Calculated properties

Cu2HgSiS4 (#31), antimony dopant on a sulfur site (SbS) (site 3 of 3), 1 in 16 by DD-PBE0 → calculated widest gap near the Fermi level 0.732 eV, calculated gap between filled and empty levels 0.732 eV, net spin moment of the cell 1 μB, largest spin moment on one atom 0.201 μB
scheelite-type ScVO4 (I41/a), Se substituting for V, 1 in 8 by MS0 → calculated widest gap near the Fermi level 2.059 eV, calculated gap between filled and empty levels 0.499 eV [experiment: undoped ScVO4 (I41/amd): optical gap 3.49 eV (77 K, lowest band of the luminescence excitation spectrum)]
Ba3W2O9 (R-3c) by BEEF-vdW → calculated widest gap near the Fermi level 3.589 eV, calculated gap between filled and empty levels 3.589 eV
Na2SrO2 (P-3m1), Ba substituting for Sr, 1 in 6 by HSE06 hybrid DFT → calculated widest gap near the Fermi level 4.220 eV, calculated gap between filled and empty levels 4.220 eV